Simulation summary

Q: What does r2SCAN+rVV10 give for HgTlCsF6 (No. 47) (no spin)?
A: The formation energy is -2.09 eV/atom.

Q: What does DFT (r2SCAN) give for Er2RhPd (P4/mmm) (remark: 4f moments left out)?
A: The net magnetic moment is 0.00 μB/atom.

Task: estimate the DFT (r2SCAN) result for Li7Pd2As3 (P3m1).
Answer: bulk modulus 64 GPa

Q: What does r2SCAN+rVV10 give for thallium antimony telluride (No. 166)?
A: The bulk modulus is 35 GPa.

Task: estimate the hybrid DFT (HSE06) result for Sm2O3 (C2/m).
Answer: volume 14.9 Å³/atom
When it is measured, the volume is 14.97 Å³/atom (diffraction).

Q: What does DFT (r2SCAN) give for PdV6Si (No. 200)?
A: The bulk modulus is 205 GPa.

Q: What does DFT (r2SCAN) give for Ni2VSi (Fm-3m) (remark: the magnetic order is undecided)?
A: The largest atomic moment is 0.55 μB, the magnetisation is 0.00 T, the size of the spin polarisation at Fermi level is 0.0 % and the lead of parallel spins over the best other order is -2 meV per magnetic atom.

Q: What does DFT (r2SCAN) give for K2Ga3 (I4/mmm)?
A: The density is 3.50 g/cm³, the energy above competing phases is -22 meV/atom and the cohesive energy is 2.27 eV/atom.

Q: What does DFT (r2SCAN) give for IrGe (No. 36)?
A: The volume is 16.1 Å³/atom.
Experimentally, IrGe (Pnma) has a volume of 15.37 Å³/atom (diffraction).

Task: estimate the r2SCAN+U+rVV10 result for manganic phosphate (No. 62).
Answer: density 3.70 g/cm³ and energy above competing phases 18 meV/atom
In experiments on MnPO4 (Pnma), the density is 3.4 g/cm³ (purpurite).

Task: estimate the r2SCAN+rVV10 result for CrSiTe3 (R-3).
Answer: density 5.51 g/cm³, energy above competing phases -62 meV/atom and cohesive energy 3.54 eV/atom
When it is measured, the density is 5.621 g/cm³ (hexagonal, calculated from X-ray cell).

Task: estimate the r2SCAN+rVV10 result for KCu3Te3 (C2/m).
Answer: formation energy -0.37 eV/atom

Q: What does r2SCAN+rVV10 give for TlRb3AsTe4 (No. 143)?
A: The net magnetic moment is 0.00 μB/atom.

Task: estimate the r2SCAN+U result for Nb2Ni5O10 (No. 65).
Answer: density 5.55 g/cm³ and energy above competing phases 226 meV/atom

Task: estimate the hybrid DFT (HSE06) result for Na3LaO3 (Pm-3m).
Answer: calculated band gap 2.33 eV

Task: estimate the DFT (PBE) result for SnAu2Mg (No. 225).
Answer: calculated band gap 0.00 eV

Q: What does DFT (PBE) give for MnAgF4 (No. 109)?
A: The density is 4.31 g/cm³, the energy above competing phases is 23 meV/atom and the cohesive energy is 3.80 eV/atom.

Task: estimate the r2SCAN+U result for Cs2Co2O5 (Aea2).
Answer: formation energy -1.21 eV/atom

Q: What does hybrid DFT (HSE06) give for LaAsTe (No. 62)?
A: The calculated least direct gap is 0.46 eV.

Task: estimate the hybrid DFT (HSE06) result for PmNdN2 (No. 166) (remark: 4f levels left out).
Answer: calculated band gap 0.58 eV

Task: estimate the DFT (r2SCAN) result for Co4NaO8 (No. 87) (remark: the magnetic order is undecided).
Answer: net magnetic moment 0.00 μB/atom

Q: What does DFT (PBE) give for Fe4Y (No. 139)?
A: The volume is 14.8 Å³/atom.

Q: What does HSEsol give for sodium lanthanum sulfide (No. 166)?
A: The formation energy is -2.05 eV/atom.

Task: estimate the hybrid DFT (HSE06) result for Bi2TaO4F3 (Cm).
Answer: calculated band gap 3.64 eV

Q: What does r2SCAN+U give for MgNiO2 (Fd-3m)?
A: The net magnetic moment is 0.50 μB/atom.

Q: What does DFT (r2SCAN) give for NaCu(SO4)F (C2/c)?
A: The formation energy is -1.69 eV/atom.

Q: What does DFT (r2SCAN) give for Ta4GeAs3 (No. 59) (no spin)?
A: The density is 12.10 g/cm³, the cohesive energy is 5.91 eV/atom and the states at Fermi level is 0.39 per eV per atom.

Q: What does G₀W₀@r2SCAN give for SnTb2S5 (No. 55) (remark: 4f levels left out)?
A: The least direct gap by G0W0 from r2SCAN is 1.14 eV and the excess of the least direct gap over the band gap by G0W0 from r2SCAN is 0.05 eV.

Task: estimate the DFT (r2SCAN) result for AlTlO2 (No. 155).
Answer: formation energy -2.32 eV/atom

Q: What does r2SCAN+rVV10 give for V3Ra2K2F12 (No. 166) (remark: the magnetic order is undecided)?
A: The net magnetic moment is 0.16 μB/atom.

Q: What does DFT (PBE) give for BeCs2SiS4 (No. 70)?
A: The density is 2.98 g/cm³ and the cohesive energy is 3.91 eV/atom.

Q: What does DFT (r2SCAN) give for NaBaBi (F-43m)?
A: The formation energy is -0.89 eV/atom.